{"formula": "LiIrS2", "sg": "P-3m1", "xc": "r2SCAN+rVV10", "D_calc [g/cm³]": 6.99, "energy above the lowest-energy combination of other phases [meV per atom]": 7, "cohesive energy (E_coh) [eV atom⁻¹]": 4.73}
{"formula": "In6Pd2Rh3", "sg": "P4/mmm, no. 123", "xc": "PBE", "bulk modulus [GPa]": 120}
{"formula": "Co6HfLaB4", "sg": "Pmmm, no. 47", "xc": "r2SCAN", "D_calc [g/cm³]": 9.19, "energy above the lowest-energy combination of other phases [meV per atom]": 86, "cohesive energy (E_coh) [eV atom⁻¹]": 5.65, "N(EF) [per eV per atom]": 0.25}
{"formula": "LaNa3Sb2", "sg": "P-3m1, no. 164", "xc": "HSE06", "calculated minimum direct energy gap [eV]": 1.62}
{"formula": "InMgF3", "sg": "R-3, no. 148", "xc": "DD-r2SCANH with spin-orbit coupling", "calculated E_gap [eV]": 2.43}
{"formula": "MnFeO4H", "sg": "Pmn21, no. 31", "case": "pH: 13", "xc": "a Pourbaix diagram (r2SCAN+U, with tabulated energies of ions and oxides)", "Pourbaix decomposition energy at pH 13 and 1.23 V [eV atom⁻¹]": 0.00, "mole fraction of constituent elements other than O and H leached or evolved as gas at 1.23 V, pH 13 [%]": 0.0, "volume of oxygen-bearing solid decomposition products relative to the original volume at 1.23 V and pH 13": 0.0}
{"formula": "Al3CdLa2", "sg": "R-3m, no. 166", "xc": "PBEsol", "PBEsol orientation-averaged coefficient of linear thermal expansion α at 300 K in the full quasiharmonic approximation [ppm/°C]": 14.7, "degree of compensation of positive thermal expansion by NTE modes at T = 300 K, calculated with PBEsol [%]": 0.0}
{"formula": "Tl2Te3", "sg": "I41md", "xc": "r2SCAN", "calculated minimum direct energy gap [eV]": 0.83, "observed": "Tl2Te3 (C2/c): band gap = 0.7 eV"}